- SnSiO4 (P21), (100) slab, slab thickness = 9.3 Å: rSCAN ionization potential 8.58 eV
- Ba2TaSnO6 (P4/mmm), H substituting for O (next to 2 Ta), 16.7% H: r2SCAN meta-GGA DOS within ~0.4 eV of EF 0.174 states/eV per atom
- MgSnSb2 (R3m), neutral Cu interstitial, 28-atom cell: DFT (PBEsol) DOS within ~0.4 eV of EF 0.235 states/eV per atom
- TiTaMo4 (Amm2): r2SCAN meta-GGA DOS within ~0.4 eV of EF 0.687 states/eV per atom
- LiPd7 (Fm-3m), Ga atom occupying a Li lattice site (GaLi), 1 of 4 replaced: DFT (PBE) (remark: doubtful) DOS within ~0.4 eV of EF 1.129 states/eV per atom
- Mg3Ni18Pt2B6 (Fmm2), intermediate pair: DFT (PBE) (remark: doubtful: it includes the strain energy of another functional's geometry) defect–defect interaction energy (negative if attractive) -0.066 eV
- Ti4Pt3NiSi8 (Pm): r2SCAN meta-GGA DOS within ~0.4 eV of EF 0.525 states/eV per atom
- Sn3SiGe4 (R3): GFN1-xTB (tight binding) volume 23.8 Å^3/atom
- Ba2ZrTiO6 (Fm-3m): LDA+U conduction-band effective mass 0.58 m₀
- Sb3N5 (Cmcm), (001) slab, slab thickness = 10.4 Å: DFT (PBE) ionization potential 5.62 eV
- InGa2Al3As3P3 (P1): DFT (PBE) conduction-band effective mass 0.12 m₀
- Ga2TeSe (R3m): DFT-LDA theoretical max. energy gap near EF 0.235 eV, theoretical energy separation between the highest filled and lowest empty states 0.235 eV [experiment: GaTe0.5Se0.5 (alloy, monoclinic, C2/m): band gap = 1.8 eV (nanostructure, photoluminescence)]